Ba4Sn2TiRuO12 (I4/mmm) | MACE-MPA-0 (machine-learned potential) | V/N 14 A^3/atom
Si2GeC (P-4m2) | PBE | V/N 15 A^3/atom
AuAg9InBi (Amm2) | PBEsol | V/N 18 A^3/atom
Ir2HgCdO6 (No. 38) | PBE | V/N 12 A^3/atom
RuMoSr2O6 (No. 87) | PBE | V/N 12 A^3/atom
AgRu (No. 166) | PET-OMAD-S (machine-learned potential) | V/N 15 A^3/atom
AuPt (No. 123) | EAM (force field) | V/N 16 A^3/atom
Cd3SSe2 (No. 71) | PBEsol | V/N 21 A^3/atom
bcc Cr | PBE (remark: doubtful) | V/N 12 A^3/atom; vs observed: volume = 11.99 Å³/atom (diffraction)
InGaSe2 (P4/mmm) | PBE | V/N 24 A^3/atom
β-cristobalite SiO2 (No. 122) | non-SCC DFTB (tight binding) | V/N 14 A^3/atom; vs observed: SiO2 (P3221): volume = 12.54 Å³/atom (diffraction)
Ag8LiNaCl10 (No. 2) | MACE-MPA-0 (machine-learned potential) | V/N 22 A^3/atom
Zr3HfSi4S4 (No. 107) | PET-MAD-S 1.6+D3(BJ) (machine-learned potential) | V/N 17 A^3/atom
Ga2Zn2K (No. 129) | PBE | V/N 22 A^3/atom
Ni2GeSi (No. 11) | PBE | V/N 13 A^3/atom
Hf3Se5S (P31m) | rev-vdW-DF2 | V/N 24 A^3/atom
MgZn5O6 (P31m) | MACE-MPA-0 (machine-learned potential) | V/N 12 A^3/atom
LaScNb2O8 (I-4) | SevenNet-l3i5+D3(BJ) (machine-learned potential) | V/N 13 A^3/atom
CdZn3Cl8 (No. 166) | PET-OMat-S+D3(BJ) (machine-learned potential) | V/N 22 A^3/atom
Zn3Hg2S4Se (No. 44) | Stillinger-Weber (force field) | V/N 22 A^3/atom
VFeS2Te2 (No. 8) | PBE+D3(BJ) | V/N 19 A^3/atom
wurtzite InP | PBEsol | V/N 25 A^3/atom; vs observed: InP (F-43m): volume = 25.41 Å³/atom (diffraction)
CdPbSeTe (No. 160) | r2SCAN | V/N 29 A^3/atom
In2ScGaO6 (No. 146) | optB88-vdW | V/N 12 A^3/atom
In4As2PSb (P-42m) | LAK | V/N 31 A^3/atom
GaAl4As2Sb3 (No. 8) | PBEsol | V/N 27 A^3/atom
Co2PdPtSiGe3 (No. 6) | MACE-MPA-0 (machine-learned potential) | V/N 15 A^3/atom
Sn2CuAgNi4 (No. 123) | LDA | V/N 13 A^3/atom
HfPbO3 (No. 38) | MACE-MPA-0 (machine-learned potential) | V/N 15 A^3/atom; vs observed: HfPbO3 (Pbam): volume = 14.10 Å³/atom (100 K, diffraction)
Se (Pm-3m) | PBEsol | V/N 22 A^3/atom; vs observed: Se (P21/c): volume = 28.47 Å³/atom (173 K, diffraction)
NiAs-type SnCu (P63/mmc) | PET-OMAD-S (machine-learned potential) | V/N 18 A^3/atom; vs observed: volume = 19.33 Å³/atom (diffraction)
SnTaSe4 (No. 10) | vdW-DF-C09 | V/N 25 A^3/atom